RPBE predicts that α-silver orthovanadate has a volume of 17.9 Å³/atom. In experiments on it, the volume is 14.55 Å³/atom (153 K, diffraction). PBE+U gives FeBaF4 in Cmc21, no. 36 a volume of 16.1 Å³/atom. Experimentally, it has a volume of 15.33 Å³/atom (diffraction). r2SCANh predicts that rutile (titanium dioxide) has an elastic stiffness constant C33 of 539 GPa, an elastic stiffness constant C44 of 134 GPa and an elastic stiffness constant C66 of 246 GPa. In the lab, it shows a C33 of 484 GPa (single crystal, 300 K), a C44 of 124.4 GPa (rutile, single crystal, 298 K, adiabatic) and a C66 of 194 GPa (rutile, single crystal, 293 K). vdW-DF-cx predicts that Td-tungsten ditelluride has a volume of 25.4 Å³/atom. BLYP predicts that Ba2GdNbO6 in I4/m (remark: of the electrons alone, at long wavelengths) has an index of refraction of 2.20 and a birefringence Δn of 0.0196. OFR2 predicts that C15 Cr2Zr in Fd-3m, no. 227 has a volume of 14.8 Å³/atom. As measured, it has a volume of 15.65 Å³/atom (diffraction). r2SCAN+D3 predicts that Cu2MgSiS4 in Pmn21 has a computed band gap E_g of 2.31 eV. In the lab, Cu2MgSiS4 (Pmn21) shows a band gap of 3.2 eV (powder, UV/Vis/NIR diffuse reflectance). B3LYP gives Ag2GeS3 in Cmc21 a computed smallest direct gap of 1.94 eV. In experiments on it, the smallest direct gap is 2.13 eV (powder, UV-vis diffuse reflectance).